Simulation summary

HgLi2O2 (space group #38) by r2SCAN meta-GGA → volume 12 Å³ per atom
RbLuTe2 (space group R-3m) by r2SCAN+rVV10 → volume 35 Å³ per atom
Be4MoN2O3 (space group #156) by r2SCAN meta-GGA → volume 8 Å³ per atom
GeMgP2 (space group #26) by HSE06 hybrid DFT → volume 22 Å³ per atom
Sb2Sr2Zn (space group #51) by r2SCAN+rVV10 → volume 32 Å³ per atom
Ag3S4Sb (space group #9) by r2SCAN meta-GGA → volume 23 Å³ per atom
BCrF5 (space group #5) by r2SCAN+rVV10 → volume 11 Å³ per atom
LiNdS2 (space group Pm) by r2SCAN meta-GGA → volume 23 Å³ per atom
Rb4OsO4 (space group C2/m) by r2SCAN meta-GGA → volume 22 Å³ per atom
Ni5Rb2Se5 (space group #71) by r2SCAN meta-GGA → volume 22 Å³ per atom
CsMnSe2 (space group #119) by r2SCAN+rVV10 → volume 30 Å³ per atom
VWPt2 (space group Pmm2) by r2SCAN meta-GGA → volume 15 Å³ per atom
AsMnO4 (space group #109) by r2SCAN+rVV10 → volume 10 Å³ per atom; vs experimental value: AsMnO4 (P21/c): volume 11.89 Å³/atom (293 K, diffraction)
I2Pt2Te (space group #119) by r2SCAN+D4 → volume 31 Å³ per atom
AlMgTh (space group #74) by r2SCAN meta-GGA → volume 24 Å³ per atom
HfFe4P2 (space group P42/mnm) by r2SCAN meta-GGA → volume 13 Å³ per atom
MnO3S (space group #148) by r2SCAN+U → volume 13 Å³ per atom; vs experimental value: volume 12.82 Å³/atom (diffraction)
LaRh (space group P63/mmc) by r2SCAN meta-GGA → volume 30 Å³ per atom
Mn7O12Pb (space group #204) by r2SCAN meta-GGA → volume 10 Å³ per atom
monoclinic Cr3Te4 by r2SCAN meta-GGA → volume 25 Å³ per atom
HMgPSr (space group #129) by r2SCAN meta-GGA → volume 20 Å³ per atom
IrIn3 (space group Pnma) by r2SCAN meta-GGA → volume 21 Å³ per atom
K2LiAlP2 (space group Ibam) by HSEsol → volume 22 Å³ per atom
AcNaO6Re2 (space group #63) by r2SCAN meta-GGA → volume 12 Å³ per atom
Br2Mg2S2Zn (space group #156) by r2SCAN+rVV10 → volume 22 Å³ per atom
Br4ClCsPb2 (space group #140) by r2SCAN+rVV10 → volume 32 Å³ per atom
Cl6RbTa (space group #15) by rev-vdW-DF2 → volume 27 Å³ per atom
BaP2Ru2 (space group #139) by r2SCAN+rVV10 → volume 20 Å³ per atom
ZrV2 (space group P63/mmc), no spin by r2SCAN meta-GGA → volume 16 Å³ per atom; vs experimental value: ZrV2 (Fd-3m): volume 17.09 Å³/atom (diffraction)
CrO6U (space group #40) by r2SCAN+U → volume 22 Å³ per atom
Re3S2Br5 (space group I-4) by DFT (PBE) → volume 38 Å³ per atom
K2FeZrSe4 (space group P2/m) by r2SCAN meta-GGA → volume 26 Å³ per atom